compound; symmetry; theory; result; observed
NiAs-type ZrTe; P63/mmc; r2SCAN+D4; volume 24 Å³ per atom; volume = 22.49 Å³/atom (diffraction)
Cl12Cs4FeSb; P4/mmm, #123; r2SCAN+U+rVV10; net moment 0.0 μB per atom; -